* SiO2 (Aea2): GGA-PBE atomic volume 13 Å³ per atom; vs lab value: SiO2 (P3221): volume 12.57 Å³/atom (diffraction)
* RaZnBi2 (I4/mmm): r²SCAN+rVV10 atomic volume 33 Å³ per atom
* CsCu3O2 (P-3m1): r²SCAN atomic volume 21 Å³ per atom; vs lab value: volume 21.65 Å³/atom (diffraction)
* ScTaPt2Sn2 (I-42d): r²SCAN+rVV10 atomic volume 21 Å³ per atom
* RbKFe2S4 (P-4m2): r²SCAN atomic volume 23 Å³ per atom
* TlZr2O5F (Cm): r²SCANh atomic volume 12 Å³ per atom
* MnMoN2 (Pbcm): r²SCAN atomic volume 10 Å³ per atom
* Ba2Sn (Pnma): r²SCAN+rVV10 atomic volume 43 Å³ per atom